DFT results

According to DFT-r2SCAN, Ba2MgIn3 in Cm (+0.75% biaxial strain in the (001) plane) has a computed bandgap of 0.00 eV. According to DFT-r2SCAN, MgAgIn in F4̄3m, no. 216 has a computed bandgap of 0.00 eV. According to DFT (LDA), In2AlBAs4 in Amm2 (+2.25% biaxial strain in the (001) plane, other dimensions held) has a computed bandgap of 0.00 eV. According to r2SCAN+rVV10+SOC, hexagonal MoTe₂ has a computed bandgap of 0.86 eV. Measurements on it find a band gap of 0.96 eV (2H (alpha), 77 K, scanning tunneling spectroscopy). At the HSE03 level, Ta₃GeC in Cmcm, no. 63 shows a computed bandgap of 0.00 eV. According to DFT-PBEsol, MgSn₂ in P6̄2m, no. 189 (on the lattice of MgIn2) has a computed bandgap of 0.00 eV. According to DFT-HSE06, RbZnLuBr₆ in P312, no. 149 has a computed bandgap of 4.62 eV. According to DFT-r2SCAN, ScTi₂Zn₆ in P6/mmm, no. 191 (on the lattice of ScZr2Zn6) has a computed bandgap of 0.00 eV. At the DFT (LDA) level, ordered Mg₀.₂Hg₀.₈Se in I4̄, no. 82 shows a computed bandgap of 0.00 eV. According to DFT-HSE06, HgPbSe₂ in P4̄m2, no. 115 (+3% biaxial strain in the (110) plane) has a computed bandgap of 0.66 eV. At the HISS level, CoPd₂Al₃ in P4/mmm, no. 123 (remark: doubtful: it relaxed to a cell whose proportions differ from the given one's by over 8%) shows a computed bandgap of 0.00 eV. At the GW (G0W0 from r2SCAN) level, ZrSn₂S₃Se₃ in P3m1, no. 156 shows a computed bandgap of 1.44 eV. At the DFT-PBEsol level, wurtz-stannite Ag₂CdSiS₄ (-0.8% biaxial strain in the (010) plane) shows a computed bandgap of 1.04 eV. Experimentally, unstrained Ag2CdSiS4 (Pmn21) has a band gap of 2.56 eV (powder, diffuse reflectance). According to DFT-HSE06, NbWO₅ in Amm2, no. 38 (on the lattice of RuWO5) has a computed bandgap of 0.00 eV. At the vdW-DF2 level, PdCuZn₂ in Pmmn, no. 59 shows a computed bandgap of 0.00 eV. According to DFT (LDA), ordered In₀.₅Ga₀.₅S₀.₇₅Se₀.₂₅ in Cm, no. 8 (+2% biaxial strain in the (100) plane) has a computed bandgap of 0.37 eV. At the TASK level, Ca3AlGa2Si2NbO14 in C2 (+0.5% uniaxial strain along [100]) shows a computed bandgap of 4.88 eV. At the DFT-r2SCAN level, MgAgBi in P4/nmm, no. 129 shows a computed bandgap of 0.00 eV. At the DFT-PBEsol level, PdIn2SnBi in P3m1 (on the lattice of CuIn2SnBi) shows a computed bandgap of 0.00 eV. According to GLLB-SC, ordered MgS₀.₅Te₀.₅ in R3m, no. 160 has a computed bandgap of 3.38 eV. At the HSEsol level, BiSCl in P3m1, no. 156 shows a computed bandgap of 2.23 eV. When BiSCl (Pnma) is measured, the band gap is 1.89 eV (experimental value quoted from Springer Materials). At the HISS level, InGeSb in P2₁3, no. 198 (on the lattice of AuGeSb) shows a computed bandgap of 0.00 eV. At the B1WC level, ordered In₀.₅Ga₀.₅P in Cmmm, no. 65 (at 3 GPa) shows a computed bandgap of 1.90 eV. In experiments on In0.5Ga0.5P (phase not stated), the band gap is 1.83 eV (p-type layer in tandem cell). At the DFT-HSE06 level, CsSrH₂F in P4/mmm, no. 123 (+3% biaxial strain in the (001) plane, other dimensions held) shows a computed bandgap of 3.85 eV. According to DFT-r2SCAN, HfAu₂Al in Fm3̄m, no. 225 has a computed bandgap of 0.00 eV. According to HSE03, Pb3SnS4 in C2/m (+1.5% biaxial strain in the (001) plane, other dimensions held) has a computed bandgap of 0.47 eV. According to r2SCANh, Mg₂Si in Fm3̄m, no. 225 (+2.4% uniaxial strain along [001]) has a computed bandgap of 0.71 eV. In experiments on unstrained Mg2Si (Fm-3m), the band gap is 0.77 eV (extrapolated to 0 K). According to HISS, ZrIr₂ in Cmmm, no. 65 (on the lattice of TiIr2) has a computed bandgap of 0.00 eV. Measurements on unstrained ZrIr2 (Laves, Fd-3m) find a band gap of 0 eV (a metal, no gap). According to HISS, YTe in P4/nmm has a computed bandgap of 0.00 eV. Experimentally, YTe (Fm-3m) has a band gap of 0 eV (a metal, no gap). According to SCAN, VZn₂Ga in P4/mmm, no. 123 has a computed bandgap of 0.00 eV. According to DFT-HSE06, TiO2(B) in C2/m has a computed bandgap of 4.38 eV. In the lab, it shows a band gap of 3.0 eV (TiO2 (B), n-type). According to DFT-HSE06, FrCs₂I₃Cl₆ in C2/m, no. 12 has a computed bandgap of 3.55 eV.